First-principles data

With revTPSS, we obtain for niobium oxide (Nb2O5) (Pbam, orthorhombic) (-0.5% uniaxial strain along [010]) a theoretical band gap of 2.70 eV. Experiment gives unstrained Nb2O5 (orthorhombic T-phase, Pbam) a band gap of 3.42 eV (powder, UV-vis spectroscopy).

With PBEsol, we obtain for lithium titanium oxide (Li3Ti8O16) (P-4m2, tetragonal) (+1.5% uniaxial strain along [001]) a mean transverse strain of -0.490 %.

With LDA, we obtain for HfSi5Ge5C (Cm) (remark: doubtful: the gap is so narrow that the bands may be crossed or inverted) a theoretical band gap of 0.03 eV.

Calculations on alpha-SnO with rev-vdW-DF2 (remark: without LO-TO splitting) yield a highest zone-center phonon frequency of 444 cm-1.

With vdW-DF, we obtain for strontium lanthanum ruthenium oxide (Sr2LaRuO6) (R-3, rhombohedral) (+1.5% biaxial strain in the (11-20) plane) (remark: doubtful) a mean electron effective mass of 0.82 m_e.

With LDA, we obtain for Si3C5 (P-43m) a shear modulus (Hill average) of 235.8 GPa, a Young's modulus (Hill average) of 542.9 GPa, an elastic constant C11 of 492.1 GPa, an elastic constant C12 of 143.2 GPa and an elastic constant C44 of 288.5 GPa.

Calculations on In2ClI (Amm2, orthorhombic) with LDA yield a hole mass (harmonic mean over directions) of 0.216 m_e.

Calculations on half-Heusler HfPdSn (F-43m) with PBEsol (remark: without LO-TO splitting) yield a highest zone-center phonon frequency of 193 cm-1.

With rev-vdW-DF2, we obtain for LaGe2SbTe5 (P3m1, trigonal) a theoretical smallest direct gap of 0.668 eV.

With HSE06@PBE, we obtain for tin carbide (SnC) (P63mc, hexagonal) (at 12 GPa) a theoretical band gap of 2.20 eV.

With PBEsol, we obtain for barium strontium tungsten oxide (Ba2SrWO6) (R-3, rhombohedral) a lowest optical phonon at the zone centre (negative if imaginary) of 36.07 cm⁻¹, a mean electronic relative permittivity of 4.510, a long-wavelength refractive index (mean over directions) of 2.124 and a birefringence (extraordinary less ordinary index) of -0.011.

Calculations on WMo2 intermetallic (Fmmm, orthorhombic) with PBE yield a bulk modulus of 274 GPa.